Computed values

compound; symmetry; case; method; remark; result; measured
hexagonal cadmium(II) telluride(10-10) surface; -; 4.0 Å film; GGA-PBE; -; calculated Eg^dir 1.981 eV; CdTe (wurtzite, P63mc): band gap = 1.53 eV (nanostructure, micro-photoluminescence)
Co2Ni2PtCuAl6; Pmm2, No. 25; -; r²SCAN; -; calculated energy band gap 0.00 eV; -
TiMo; Cmmm; -; GGA-PBEsol; -; "average DOS within approximately ±0.2 eV of the Fermi level 1.138 states/eV per atom; average Fermi velocity 4.650 10⁵ m/s"; -
AgCu2Sn; P21/m; -; PBE+D3(BJ); doubtful: it includes the strain energy of another functional's geometry; ΔEf 0.03 eV/atom; -